Calculated properties

formula & symmetry & system & expt. & theory & volume [Å³/atom] \\
\hline
ScTaO4 (scandium tantalate) & Pnc2, no. 30 & no spin & - & r2SCAN & 11.6 \\
orthorhombic perovskite CaVO3 & - & - & - & r2SCAN & 10.7 \\
ThCr2Si2-type ScCo2Si2 & - & - & - & r2SCAN & 13.4 \\
MgGa2S4 (magnesium thiogallate) & I-4, no. 82 & - & MgGa2S4 (C2/c): volume = 20.81 Å³/atom (diffraction) & r²SCAN+rVV10 & 21.8 \\